First-principles data

Compound & Space group & Case & experiment & Method & Remark & Result \\
\hline
wurtzite BeTe & P63mc & - & - & r2SCAN & - & lowest zone-centre optic mode frequency (negative when imaginary) 69.94 cm-1; κ$_l$,avg (300 K) 62.33 W m⁻¹ K⁻¹; κ$_L$ perpendicular to c at 300 K 62.51 W m⁻¹ K⁻¹; c-axis lattice thermal conductivity at 300 K 61.99 W m⁻¹ K⁻¹; direction-averaged lattice contribution to the thermal conductivity at 300 K with every element isotopically pure 125.5 W m⁻¹ K⁻¹ \\
tetragonal Li$_3$SbSe$_4$ & I-42m, tetragonal & - & - & HSE06 & - & volumetric mass density 3.755 g/cm3; nearest-neighbor distance averaged over all atoms 2.518 Å; a-axis lattice constant 5.965 Å; lattice parameter c 11.40 Å; mean interatomic distance between selenium and its 4 nearest neighbouring atoms 2.546 Å \\
monoclinic intermetallic Ta$_2$CrMn$_2$Re & C2/m, monoclinic & - & - & PET-OMat-S (machine-learned potential) & - & cell volume per atom 14 Å3/atom \\
orthorhombic Sn$_2$SiC$_3$ & Imm2, orthorhombic & - & - & LDA & - & E$_f$ 0.5 eV atom⁻¹ \\
monoclinic yttrium scandium nitride YScN$_2$ & C2/m, monoclinic & - & - & r2SCAN+SOC & - & cell volume per atom 13 Å3/atom \\
triclinic AlIn$_3$N$_2$PAs & P1, triclinic & - & - & M08-SO & - & calculated minimum direct energy gap 2.922 eV \\
HfNi5Al4 & P4/mmm & - & - & PBEsol & - & K$_0$ 169 GPa \\
MgMn4Sn & F-43m & - & - & rSCAN & - & density of states within about 0.2 eV of the Fermi energy 1.211 states/eV per atom \\
LuScTi4Co6 & I4/mmm & at 7.5 GPa & - & PBEsol+DMFT & - & maximum PM-phase persistent d-shell moment 0.351 μ_B; maximum instantaneous local moment of a d shell 1.614 μ_B; quasiparticle mass enhancement 1.515 \\
tetragonal Ag$_2$AsPN$_4$ & I-4, tetragonal & - & - & LDA & doubtful: it includes the strain energy of another functional's geometry & energy of mixing ΔE$_{mix}$ (reference states: AgPN$_2$ and AgAsN$_2$, both in space group I-42d) 4.294 meV per atom \\
trigonal yttrium copper sulfide YCuS$_2$ & P3m1, trigonal & - & YCuS2 (Pnma): volume = 21.06 Å³/atom (diffraction) & r2SCAN & - & cell volume per atom 20 Å3/atom \\
monoclinic MgCdSnSeS$_2$ & Cm, monoclinic & - & - & PBEsol & - & E$_f$ -0.8 eV atom⁻¹ \\